First-principles data

SnTi2 [No. 194]; r²SCAN; V/N: 18.7 Å³/atom
CaC8O [No. 47]; r2SCAN+rVV10; V/N: 12.4 Å³/atom
NaHSe [P3112]; r²SCAN; V/N: 21.9 Å³/atom
NpRhGe [Pnma]; PBE; V/N: 18.8 Å³/atom
Pd2LaP2 [No. 139]; r²SCAN; V/N: 17.6 Å³/atom
CdTe (cadmium(II) telluride) [No. 129]; r2SCAN+rVV10; V/N: 31.1 Å³/atom; vs expt.: CdTe (F-43m): volume = 34.01 Å³/atom (diffraction)
La2TiN2S2 [Fmm2]; r2SCAN+rVV10; V/N: 17.5 Å³/atom
Ta3Ti2C4F [No. 164]; r2SCAN+rVV10; V/N: 11.3 Å³/atom